* Sr2TiSnO6 in I4/m: PET-OMat-S+D3(BJ) (machine-learned potential) volume 12.7 Å³ per atom
* trigonal WSnS2Se2 in P3m1, No. 156, molybdenum substitutional on tungsten (Mo_W), sublattice concentration 1/4: r2SCAN+rVV10 density of states within about 0.4 eV of the Fermi level 0.147 states/eV per atom
* orthorhombic titanium chromium nitride Ti2CrN3 in Immm, No. 71: DFT-PBEsol density of states within about 0.2 eV of the Fermi level 0.359 states/eV per atom, spin polarisation near the Fermi level -20.93 %, shear modulus (Hill average) 179.2 GPa, Young's modulus (Hill average) 445.9 GPa, largest spin moment on one atom 1.766 μB, Poisson's ratio (Hill average) 0.244
* rhombohedral Ga2AlB2P5 in R3m, No. 160: AM05 mean electron effective mass 0.44 electron masses
* monoclinic BaPCl in Cc, No. 9, sulfur substitutional on chlorine (S_Cl), 25% S-doped, at a (001) biaxial strain of -3% (ordered structure's axes): DFT-PBEsol (remark: doubtful) lattice constant c 9.289 Å
* Al2SeS in Pmn21, (100) surface, 3.7 Å film: DFT-r2SCAN ionization potential 5.84 eV
* trigonal HgAs2O6(11-20) slab in P-31m, No. 162, film thickness 7.4 Å: DFT-PBE surface energy 0.43 J/m²
* rhombohedral cobalt aluminum oxide CoAlO3(11-20) slab in R-3, No. 148, film thickness 4.8 Å: DFT-PBEsol surface energy 2.07 J/m²
* orthorhombic ordered PtGe0.5Si0.5 in Pmn2_1, No. 31: DFT-r2SCAN density of states within about 0.4 eV of the Fermi level 0.231 states/eV per atom
* arsenopyrite (iron arsenide sulfide), (010) slab, film thickness 14.0 Å: DFT (LDA) (remark: doubtful: it includes the strain energy of another functional's geometry) surface energy 1.72 J/m²
* cubic intermetallic MoZn7 in Fm-3m, No. 225, neutral molybdenum-site vacancy (V_Mo), 32-atom simulation cell, Mo-rich chemical potentials: DFT-PBEsol formation energy 2.22 eV
* HfSe2 in P63/mmc: DFT (LDA) (remark: doubtful) density of states within about 0.2 eV of the Fermi level 0.187 states/eV per atom
* Lu2Zr2O7 pyrochlore: r2SCAN+rVV10 mean electron effective mass 0.59 electron masses
* tetragonal intermetallic AgCuAl2(110) slab in P4mm, No. 99, film thickness 5.9 Å: DFT-PBEsol calculated band gap 0.00 eV
* AlGa3P2As2 in Pm: DFT-PBEsol transverse speed of sound in a polycrystal 3.268 km/s, elastic Debye temperature 389.0 K
* orthorhombic ordered Ga0.5Al0.5P(010) slab in Pmc2_1, No. 26, film thickness 20.0 Å: DFT-PBEsol ionization potential 5.42 eV
* EuGe2-type barium silicide: DFT-PBEsol density of states within about 0.2 eV of the Fermi level 0.334 states/eV per atom
* monoclinic Ga4AlP2As3 in Cm, No. 8, germanium substitutional on arsenic (Ge_As) (site 2 of 3), sublattice concentration 1/9: PBEsol+D3 (remark: doubtful: it includes the strain energy of another functional's geometry) substitution energy 1.12 eV
* Rb3Cr2Cl9 in P63/mmc: LAK largest spin moment on one atom 2.915 μB
* orthorhombic intermetallic NbW(010) slab in Cmme, No. 67, film thickness 4.6 Å: MACE-MPA-0 (machine-learned potential) surface energy 2.53 J/m²
* orthorhombic lead tin sulfide PbSnS2(010) slab in Amm2, No. 38, film thickness 6.1 Å: rVV10 electron affinity 4.20 eV
* NbSe2 in P63/mmc, sheet, 3 layers: vdW-DF-cx work function 5.70 eV [measured: NbSe2 (P63/mmc): work function = 5.9 eV]
* 2H-WTe2 in P63/mmc: r2SCAN+rVV10 volume 25.7 Å³ per atom
* SnSiGeO6 in P2: DFT (LDA) formation energy -2.15 eV per atom
* trigonal In2AlAsSb2(11-20) slab in P3m1, No. 156, film thickness 9.0 Å: HSE03 calculated band gap 1.28 eV
* cubic strontium lead niobium oxide SrPbNb2O6 in Fm-3m, No. 225, antimony substitutional on lead (Sb_Pb), sublattice concentration 1/4: DFT-PBEsol (remark: doubtful: the cell's symmetry or starting geometry may have kept it from a lower structure) substitution energy 2.26 eV
* rhombohedral indium aluminum oxide InAlO3 in R32, No. 155, nitrogen substitutional on oxygen (N_O) (next to 2 Al and 2 In), dopant: N, 16.7%: PBE0@PBE calculated gap between filled and empty levels 2.149 eV, net spin moment of the cell 1 μB, largest spin moment on one atom 0.258 μB
* zinc-blende ZnO(110) slab, film thickness 8.1 Å: HSE06@PBE electron affinity 4.59 eV [measured: ZnO (wurtzite, P63mc): electron affinity = 4.35 eV]
* chalcopyrite silver gallium ditelluride(110) slab, film thickness 8.9 Å: DFT-PBEsol surface energy 0.31 J/m²
* Ca2Ag7 in Cmcm: DFT-PBE volume 21.1 Å³ per atom
* tetragonal titanium niobium oxide TiNbO4(100) slab in I-4m2, No. 119, film thickness 7.8 Å: MACE-MPA-0 (machine-learned potential) surface energy 0.66 J/m²
* tetragonal indium gallium aluminum nitride InGaAl2N4 in I-4, No. 82, zinc substitutional on aluminum (Zn_Al) (site 2 of 2), sublattice concentration 1/8: MACE-MPA-0+D3(BJ) (machine-learned potential) substitution energy 3.49 eV